MnP-type NiSi, -3% strain applied along the [001] axis by PET-OMAD-S (machine-learned potential) => cell volume per atom 12 Å³/atom; vs expt.: unstrained NiSi (Pnma): volume 12.15 Å³/atom (diffraction)
tetragonal AgCd2InS4 [I-42m, no. 121] by SevenNet-l3i5+D3(BJ) (machine-learned potential) => cell volume per atom 25 Å³/atom
CaVB4 [P6/mmm] by DFT (PBEsol) => cell volume per atom 9 Å³/atom
WNi2Pt2 [C2/m] by DFT (PBEsol) => cell volume per atom 13 Å³/atom
stibnite Sb2S3 [Pnma] by r2SCAN+D3(BJ) => cell volume per atom 25 Å³/atom; vs expt.: volume 24.38 Å³/atom (293 K, diffraction)
tetragonal TaVPd2 [P4mm, no. 99] by optPBE-vdW => cell volume per atom 16 Å³/atom
cubic In3BN4 [P-43m, no. 215] by PET-OMat-S (machine-learned potential) => cell volume per atom 13 Å³/atom
Zn7Sn3 [C2/m] by PET-OMat-S (machine-learned potential) => cell volume per atom 20 Å³/atom
SrRuSn3 [I4mm] by DFT (PBEsol) => cell volume per atom 25 Å³/atom
4H-Cu [P63/mmc] by vdW-DF-cx => cell volume per atom 11 Å³/atom; vs expt.: Cu (Fm-3m): volume 11.81 Å³/atom (diffraction)
orthorhombic Ba2MgAu [Amm2, no. 38] by DFT (LDA) => cell volume per atom 34 Å³/atom
tetragonal Zr4GaSi [I422, no. 97] by DFT (PBEsol) => cell volume per atom 19 Å³/atom
tetragonal Pb2TiSnO6 [P4mm, no. 99] by DFT (r2SCAN) => cell volume per atom 13 Å³/atom
tetragonal RhCu2Al [P4/mmm, no. 123] by DFT (LDA) => cell volume per atom 12 Å³/atom
HfTaNbIr [F-43m] by r2SCAN+SOC => cell volume per atom 17 Å³/atom
tetragonal La3Ga2 [I4/mmm, no. 139], -3% equibiaxial strain in (001) by WC => cell volume per atom 27 Å³/atom
tetragonal Sc2NbAlC [P4/mmm, no. 123] by DFT (PBEsol) => cell volume per atom 17 Å³/atom
rhombohedral Zn5SSe4 [R3m, no. 160], +1.2% equibiaxial strain in (11-20) by DFT (PBEsol) => cell volume per atom 22 Å³/atom
Cs2GaScO4 [P2/m] by DFT (r2SCAN) => cell volume per atom 15 Å³/atom
MnPt [P4/mmm] by DFT (PBEsol) => cell volume per atom 14 Å³/atom; vs expt.: volume 13.79 Å³/atom (diffraction)
orthorhombic Hf4Nb4ZnIn [Cmmm, no. 65] by DFT (PBEsol) => cell volume per atom 19 Å³/atom
cubic PdInSn [F-43m, no. 216] by AM05 => cell volume per atom 22 Å³/atom
tetragonal RhNi2Mg3 [P4/mmm, no. 123] by hybrid DFT (HSE06) => cell volume per atom 14 Å³/atom
orthorhombic Ag2HgSiSe4 [Pmn2_1, no. 31] by MACE-MPA-0 (machine-learned potential) => cell volume per atom 27 Å³/atom
tetragonal YHfIr2Al [I-4m2, no. 119] by r2SCAN+rVV10 => cell volume per atom 20 Å³/atom
CuAl2O4 spinel by SOGGA => cell volume per atom 9 Å³/atom; vs expt.: volume 9.40 Å³/atom (diffraction)
Nb [Fd-3m] by GFN1-xTB (tight binding) => cell volume per atom 21 Å³/atom; vs expt.: Nb (Im-3m): volume 18.07 Å³/atom (diffraction)
monoclinic InGa2P3 [Cc, no. 9] by GFN1-xTB (tight binding) => cell volume per atom 23 Å³/atom
hexagonal V4InSnC2 [P-6m2, no. 187] by hybrid DFT (HSE06) => cell volume per atom 13 Å³/atom
trigonal Sr2MgSe3 [P-3m1, no. 164] by PET-OMat-S (machine-learned potential) => cell volume per atom 28 Å³/atom
AgBiF4 [P4/mmm] by DFT (PBEsol) => cell volume per atom 15 Å³/atom
YNiSi [P4/nmm] by vdW-DF-cx => cell volume per atom 17 Å³/atom